Computed values

We ran SevenNet-0+D3(BJ) (machine-learned potential) on ZnIn2Se4 in R3m (+2% biaxial strain in the (0001) plane) and found that its volume is 27.0 Å³ per atom. As measured, unstrained ZnIn2Se4 (I-4) has a volume of 26.60 Å³/atom (diffraction).
When Mg4Cd3Se5Te2 in R3m is calculated with HSE06 hybrid DFT (remark: doubtful: it includes the strain energy of another functional's geometry), the energy of formation is -0.93 eV per atom.
When NiAs-type PtSb is calculated with AM05, the density of states within about 0.2 eV of the Fermi level is 0.450 states/eV per atom and the mean Fermi velocity is 7.687 10⁵ m/s.
When CoAl2SO8 in Cmmm ((001) biaxial strain, ε = -0.8%) is calculated with HSE06 hybrid DFT, the volume is 8.2 Å³ per atom.
We ran DFT (PBEsol) on yttrium nickel boride (YNi4B) in P6/mmm (at 10 gigapascals) and found that its density of states within about 0.4 eV of the Fermi level is 0.540 states/eV per atom.
When the Pt-Ag-Sn compound Pt12Ag3Sn in P4/mmm is calculated with MACE-MPA-0 (machine-learned potential), the bulk modulus is 184 GPa.
We ran r2SCAN+rVV10 on PtS2Cl6 in P-1 (at 4 GPa) and found that its mean electron mass is 0.65 electron masses.
We ran DFT (PBEsol) on cesium silver gold chloride (Cs2AgAuCl6) in I4/mmm (ε_[001] = +2.4%, uniaxial) and found that its mean electron mass is 0.30 electron masses.
We ran PBEsol+SOC on niobium tin oxide (NbSnO4) in Cmmm and found that its computed band gap is 0.00 eV.
When tantalum nickel boride (TaNi2B4) in Immm (at 1.5 gigapascals) is calculated with HSE06 hybrid DFT, the density of states within about 0.2 eV of the Fermi level is 0.251 states/eV per atom.
When the Co-Sn compound Co3Sn4 in R-3m (constrained to the Rh3Sn4 lattice) is calculated with DFT (PBEsol), the mean distance to the nearest neighbour is 2.742 Å and the mean distance from the Co site to its 8 nearest neighbours is 2.774 Å.
When Cr2Se3 (chromium(III) selenide) in P-31c ((0001)-plane biaxial strain: +3%, cell clamped out of plane) is calculated with DFT (PBEsol), the density of states within about 0.4 eV of the Fermi level is 0.331 states/eV per atom, the spin polarisation near the Fermi level is 89.39 %, the largest spin moment on one atom is 3.029 μB, the energy relative to the unstrained cell is 15.74 meV/atom and the mean in-plane stress, positive in tension is 4.229 GPa. In experiments on unstrained Cr2Se3 (R-3), the ordered moment is 2.6 μB (for Cr, 6.5 K, quoted from the magnetic structure study of Adachi et al.).
We ran HSE06 hybrid DFT on the Fe-Co compound Fe2Co in P-3m1 ((0001) biaxial strain, ε = -1.2%) and found that its net moment is 2.53 μB per atom.
We ran r2SCAN-L on H2ZnF4 in C2/m and found that its mean electron mass is 0.54 electron masses.
When zirconium nickel germanide (ZrNiGe) in Pnma is calculated with r2SCAN meta-GGA, the lattice constant a is 6.560 Å, the lattice constant b is 3.878 Å, the lattice constant c is 7.330 Å, the density is 7.927 g/cm³, the mean distance to the nearest neighbour is 2.520 Å and the shortest distance from Zr to its first shell of neighbours is 2.751 Å. Experiment gives it a = 6.553, b = 3.883, c = 7.36 Å (quoted from experiment, on the paper's own axes).
We ran PET-OMat-S (machine-learned potential) on GeSi7C2 in Cm and found that its bulk modulus is 110 GPa.
We ran SevenNet-l3i5 (machine-learned potential) on Ni3IrPt4 in I4/mmm and found that its shear modulus (Hill average) is 83.27 GPa, its Young's modulus (Hill average) is 225.0 GPa, its elastic constant C11 is 384.9 GPa, its elastic constant C12 is 158.7 GPa, its elastic constant C13 is 219.0 GPa and its elastic constant C33 is 304.4 GPa.
We ran r2SCAN-L on hafnium niobium fluoride (HfNbF6) in Fm-3m ((111) biaxial strain, ε = +1%) and found that its density of states within about 0.2 eV of the Fermi level is 1.381 states/eV per atom.
When rubidium beryllium arsenide (RbBe4As3) in P4/mmm (constrained to the CsBe4As3 lattice) is calculated with DFT (PBEsol), the computed smallest direct gap is 0.803 eV.
When CdTaNO2 in P4mm is calculated with TASK, the mean electron mass is 0.34 electron masses.
When aluminum oxide (Al3O) in P6_322 (constrained to the Sc3O lattice) is calculated with WC, the density of states within about 0.2 eV of the Fermi level is 0.371 states/eV per atom.
We ran DFT (PBEsol) on the Y-Au-Cu compound YAuCu4 in F-43m and found that its longitudinal speed of sound in a polycrystal is 4.340 km/s, its transverse speed of sound in a polycrystal is 2.056 km/s and its elastic Debye temperature is 283.1 K.
We ran DFT (PBEsol) on Au2SnSb in P-6m2 and found that its energy of formation is -0.14 eV per atom.
We ran PET-OMat-S (machine-learned potential) on Sc6ZnS2 in P-62c and found that its volume is 19.2 Å³ per atom.